DFT results

crystal & space group & case & measured & functional & result \\
\hline
cubic Li$_2$BeF$_4$ & Fd$\bar{3}$m, #227 & - & Li2BeF4 (R-3): volume = 10.82 Å³/atom (diffraction) & r2SCAN+rVV10 & volume per atom 8 A^3/atom \\
orthorhombic TiRh$_2$ & Pnma, #62 & wavelength: 633, thickness: 10 & - & r2SCAN & chroma in the L*a*b* color space 3; planar-surface α$_s$ 40 %; luminous transmittance in daylight (10 nm film) 14 %; width of the hyperbolic energy window 0.00 eV; variation of reflectance R with polarisation at 633 nm 3 points \\
cubic SnPo & Fm$\bar{3}$m, #225 & - & - & r2SCAN+rVV10 & volume per atom 34 A^3/atom \\
rhombohedral MoB$_4$ & R$\bar{3}$m, #166 & - & - & r2SCAN & logarithmic moment ω$_{log}$ of the Eliashberg spectral function at the r2SCAN level 39.8 meV; r2SCAN product λ⟨ω²⟩ of EPC constant and mean square phonon frequency 938 meV² \\
BaZnF4 & I41/a & - & - & r2SCAN & volumetric mass density 4.64 g/cc; E$_{hull}$ (compound itself excluded from the hull) 47 meV per atom; atomisation energy per atom 4.53 eV atom⁻¹ \\
c-TiS$_2$ & - & - & TiS2 (P-3m1): density = 3.22 g/cm³ (approximate), cohesive energy = 4.94 eV per atom (heats of formation) & r2SCAN & volumetric mass density 3.15 g/cc; E$_{hull}$ (compound itself excluded from the hull) 17 meV per atom; atomisation energy per atom 5.01 eV atom⁻¹; DOS at the Fermi level 0.03 per eV per atom \\
cubic Li$_2$CuSi & F$\bar{4}$3m, #216 & - & - & phonons alone in PBEsol, at 300 K & electron mean free path at 300 K 15.5 nm \\
tetragonal BaSn$_2$OF$_4$ & I4/mmm, #139 & - & - & r2SCAN+rVV10 & magnetic moment 0.0 Bohr magnetons per atom \\
cubic Lu$_2$CdSe$_4$ & Fd$\bar{3}$m, #227 & - & - & r2SCAN, of the electrons alone, at long wavelengths & linear birefringence 0.000; refraction index 2.556 \\
tetragonal ZnP$_2$ & P4$_3$2$_1$2, #96 & - & - & r2SCAN & magnetic moment 0.0 Bohr magnetons per atom \\
Ge2SeBr2 & Pmn21 & - & - & r2SCAN+rVV10, averaged at 300 K & avg. m$_h$* 0.43 m_0 \\
tetragonal Na$_2$SrTa$_2$O$_7$ & I4/mmm, #139 & - & - & r2SCAN & conduction-band effective mass 0.47 m_0 \\